DFT results

Q: What does r2SCAN+U+rVV10 give for nickel niobate (space group C2/c)?
A: The volume is 14.2 Å³/atom.
Experimentally, NiNb2O6 (Pbcn) has a volume of 11.16 Å³/atom (diffraction).

Q: What does r2SCAN give for Ga<sub>2</sub>Ni<sub>3</sub>Nb<sub>3</sub> (space group Cmcm)?
A: The volume is 14.5 Å³/atom.

Q: What does r2SCAN0 give for NaSr7Sn8F48 (space group Fm-3m)?
A: The volume is 20.5 Å³/atom.

Task: estimate the r2SCAN result for GaPd<sub>4</sub>Ge<sub>3</sub> (space group Cm).
Answer: volume 16.4 Å³/atom

Q: What does r2SCAN give for Nb<sub>6</sub>Zr<sub>6</sub>C<sub>11</sub> (space group C2/m)?
A: The volume is 12.6 Å³/atom.

Q: What does r2SCAN+rVV10 give for HgMg<sub>2</sub>S<sub>3</sub> (space group Cmc2<sub>1</sub>)?
A: The volume is 23.4 Å³/atom.

Task: estimate the r2SCAN result for ReB3 (space group P-6m2).
Answer: volume 8.4 Å³/atom

Q: What does r2SCAN give for FeNi<sub>2</sub>SbO<sub>6</sub> (space group R3)?
A: The volume is 10.4 Å³/atom.